* C14 Laves phase TiFe2 in No. 194, ε_biax = +2% in the (11-20) plane: PBEsol a-axis lattice constant 4.684 angstrom, c-axis lattice parameter 7.779 angstrom, density 7.310 g/cm³, average nearest-neighbor distance ⟨dNN⟩ 2.415 angstrom, shortest Ti–neighbor distance in the first coordination shell 2.689 angstrom, largest Ti–ligand distance in the first coordination shell 2.901 angstrom; vs experimental value: unstrained TiFe2 (P63/mmc): a = 4.787, c = 7.815 Å (polycrystal, minor phase in as-cast NdFe11Ti ingot, XRD Rietveld)
* ordered Sc0.625In0.25Ga0.125N in No. 8, +0.75% strain applied along the [100] axis: PBEsol effective mass of electrons 0.42 m_e
* HfGeO4 (hafnium germanate) in No. 113: AM05 mh* (harmonic average over directions) 1.943 m_e
* ordered InAs0.125P0.125Sb0.75 in No. 44, +0.75% strain applied along the [100] axis: PBE V/N 34.4 Å3/atom
* B2 nickel monoaluminide, -1% strain applied along the [111] axis: EAM (force field) lowest optical-branch frequency at the BZ center (negative for an imaginary mode) 321.1 cm^-1
* PtNiSi2 in No. 26: PBE V/N 13.8 Å3/atom
* Fe2PtNi9 in P4/mmm, +1% uniaxial strain along [100]: EAM (force field) ΔE vs. the undeformed cell 0.375 meV/atom, axial stress under uniaxial loading (tensile positive) 1.101 GPa
* KBe2BO3F2 in No. 155, pressurized to 5 GPa: PBEsol a-axis lattice constant 4.424 angstrom, c-axis lattice parameter 15.79 angstrom, density 2.864 g/cm³, average nearest-neighbor distance ⟨dNN⟩ 1.569 angstrom, shortest F–neighbor distance in the first coordination shell 1.502 angstrom, largest F–ligand distance in the first coordination shell 1.502 angstrom; vs experimental value: KBe2BO3F2 (R32 layered structure) at ambient pressure: a = 4.429 Å (300 K, synchrotron powder XRD); KBe2BO3F2 (R32) at ambient pressure: density = 2.4 g/cm³ (single crystal)
* ordered Mg0.25Cd0.5Zn0.25Te in No. 6, pressurized to 3 GPa: PBEsol mh* (harmonic average over directions) 0.235 m_e
* ordered BaHf0.5Zr0.5O3 in No. 123: PBE c33 296.4 GPa, c44 93.60 GPa
* NaMnAs in No. 129, +2.4% (110) biaxial strain, out-of-plane dimension fixed: TASK magnetic moment per atom 0.00 μB/atom
* BaSrTiSnO6 in No. 47: PBE theoretical energy gap 2.76 eV
* Cu2MgHfS4 in No. 164: PBE V/N 21.3 Å3/atom
* γ-TiCu in P4/nmm, at 16 GPa: PBEsol a-axis lattice constant 2.981 angstrom, c-axis lattice parameter 5.686 angstrom, density 7.325 g/cm³, average nearest-neighbor distance ⟨dNN⟩ 2.490 angstrom, shortest Ti–neighbor distance in the first coordination shell 2.530 angstrom, largest Ti–ligand distance in the first coordination shell 3.036 angstrom; vs experimental value: TiCu (B11, P4/nmm) at ambient pressure: a = 3.12, c = 5.92 Å; TiCu (amorphous) at ambient pressure: density = 6.25 g/cm³
* Mn3Ni3Sn2 in Amm2, -1.2% biaxial strain in the (001) plane: vdW-DF-C09 density of states within about 0.2 eV of the Fermi energy 0.871 states/eV per atom, spin polarization near the Fermi level -5.07 %, max. atomic spin moment ms 2.169 μ_B
* Y2Sc2InN5 in No. 107, ε_biax = +2% in the (001) plane: PBEsol (remark: doubtful) shortest N–neighbor distance in the first coordination shell 2.200 angstrom